Pb7BaSi4O16 in Pm was studied in r²SCAN (remark: doubtful: the cell and its end members may not have kept one structure), where its ΔE_mix vs. Pnma Ba2SiO4 and Pnma Pb2SiO4 equals -5.060 meV per atom.
A neutral H interstitial defect (H_i) in Pd3NdS4 in Pm-3n (calculated in a cell of 32 atoms) was studied in PBEsol, where its density of states within about 0.4 eV of the Fermi energy equals 0.792 states/eV per atom, its spin polarization near the Fermi level equals 63.11 %, its net spin magnetic moment per cell equals 12.3 μ_B and its maximum atom-resolved spin moment equals 3.091 μ_B.
Within r²SCAN+D3(BJ), P substituting for S (site 1 of 3) in In5Ga3Se5S3 in P3m1 (1 in 9) is found to have a substitution energy of 1.59 eV.
a Cu2La2O5(100) slab in Pbam (10.8-Å-thick slab) was studied in rev-vdW-DF2, where its E_vac − E_F equals 3.73 eV.
A neutral Cu-on-Ti antisite (next to 8 Ru) in Ti3Ru2Cu in P4/mmm (24-atom cell, from the pure elements) was studied in HSE06 (remark: doubtful: it includes the strain energy of another functional's geometry), where its energy of formation equals 2.10 eV.
Within r²SCAN, a Si substitutional on Ga (Si_Ga) in GaCuNiPd in I-4m2 (sublattice concentration 1/8) is found to have a density of states within about 0.4 eV of the Fermi energy of 0.327 states/eV per atom.
Within r²SCAN+D4, a N substitutional on C (N_C) (3-fold site) in ZnC4H4O4 in C2 (sublattice concentration 1/16) is found to have a net spin magnetic moment per cell of 1 μ_B and a maximum atom-resolved spin moment of 0.344 μ_B.
a Sn2Se3(010) slab in Pnma (8.0-Å-thick slab) was studied in HSE06 (remark: doubtful: the cells may differ in a second way, such as a distortion that only some of them made, so their differences needn't come from the stated change), where its electron affinity χ equals 3.63 eV.
Within r²SCAN, SnIn2Cu4Sb in Pm is found to have a volume per atom of 18.0 Å³/atom.
Within r²SCAN+D3(BJ), Cu2Y2O5 in C2/m is found to have a volume per atom of 12.0 Å³/atom. In experiments on Cu2Y2O5 (Pna21), the volume is 13.14 Å³/atom (diffraction).
An As substitutional on O (As_O) in B1 CdO (3.7% As-doped) was studied in mBEEF, where its density of states within about 0.4 eV of the Fermi energy equals 0.125 states/eV per atom.
Within LDA, an AlCo(001) slab in P213 (6.8-Å-thick slab) (remark: doubtful: it includes the strain energy of another functional's geometry) is found to have a surface energy per unit area of 2.46 J m-2.
Within vdW-DF3-opt2, the (010) surface of La2Co2Ge2N in C2/m (9.8 Å film) is found to have a density of states within about 0.2 eV of the Fermi energy of 0.868 states/eV per atom.
A B substitutional on O (B_O) in La5Si3O in P63/mcm (sublattice concentration 1/4) was studied in r²SCAN, where its substitution energy equals 6.91 eV.
ordered Sc4As0.5P0.5Bi3 in Immm was studied in r²SCAN, where its formation energy equals -1.01 eV per atom.
Within optB86b-vdW, ScLaMg6 in P4/mmm is found to have a density of states within about 0.4 eV of the Fermi energy of 0.570 states/eV per atom.
The (10-10) surface of La3Pt2CuIn3 in P-62m (13.3 Å film) was studied in PBEsol, where its density of states within about 0.2 eV of the Fermi energy equals 0.747 states/eV per atom.
Within PBEsol, a (100)-oriented slab of Al3MoTi2 (~8 Å thick, indexed on the ordered crystal's axes, outermost Al replaced by Si) is found to have an E_vac − E_F of 3.81 eV.
Within PET-MAD-S 1.6 (machine-learned potential), a Sn substitutional on Si (Sn_Si) (9-fold site) in ZrNiAl-type RuScSi (sublattice concentration 1/9) is found to have a substitution energy of 1.21 eV.
Within HISS, the (010) surface of Pd5Au2Zn2 in C2/m (4.0 Å film) is found to have a computed band gap E_g of 0.00 eV.
Within GAM, a neutral Ni-on-Co antisite (Ni_Co) in Al4Ni2CoRu in P4/mmm (32-atom supercell, elemental reference states) (remark: doubtful: it includes the strain energy of another functional's geometry) is found to have an energy of formation of -0.22 eV.
A (110)-oriented slab of SnPd2Hf (thickness ≈ 9 Å, Ti substituted for the outermost Hf) was studied in HSEsol, where its density of states within about 0.2 eV of the Fermi energy equals 0.470 states/eV per atom.
a PdRb2H4(100) slab in I4/mmm (6.0-Å-thick slab) was studied in PBEsol, where its surface energy per unit area equals 0.20 J m-2.
Within HSE06, a Se substitutional on Al (Se_Al) in 2H-AlAgO2 (sublattice concentration 1/8) is found to have a computed maximum gap around the Fermi energy of 2.004 eV and a computed E_LUMO − E_HOMO of 0.000 eV. Experimentally, undoped AlAgO2 (Pna21) has a band gap of 2.83 eV.
Within r²SCAN, the (010) surface of Li3SbNi2O6 in C2/m (8.9 Å film) is found to have a total magnetic moment per atom of 0.33 μB/atom.
a BiMgBaH(11-20) slab in P3m1 (7.2-Å-thick slab) was studied in PBEsol, where its ionization energy equals 4.21 eV.
Neutral interstitial Hf (Hf_i) in Hf2SrN3 in Immm (calculated in a cell of 30 atoms) was studied in rev-vdW-DF2, where its density of states within about 0.4 eV of the Fermi energy equals 0.274 states/eV per atom.
A neutral Pt-on-Y antisite (Pt_Y) in AgPt9Y2 in P4/mmm (calculated in a cell of 24 atoms) was studied in PBEsol, where its density of states within about 0.4 eV of the Fermi energy equals 0.918 states/eV per atom.
a BiAl2SbO8(010) slab in Cmmm (9.8-Å-thick slab) was studied in LDA, where its electron affinity χ equals 7.12 eV.
Within r²SCAN, Cu3SbS4 in P-43m is found to have a formation energy of -0.32 eV per atom. When Cu3SbS4 (I-42m) is measured, the formation enthalpy is -248 kJ/mol, or -0.321 eV/atom (powder, 298 K, EMF).
Within vdW-DF2, W5V4 in I4/mmm is found to have a density of states within about 0.4 eV of the Fermi energy of 0.805 states/eV per atom.
Within HISS, a (110)-oriented slab of SnTi3 (film thickness ~10 Å) is found to have an E_vac − E_F of 4.64 eV.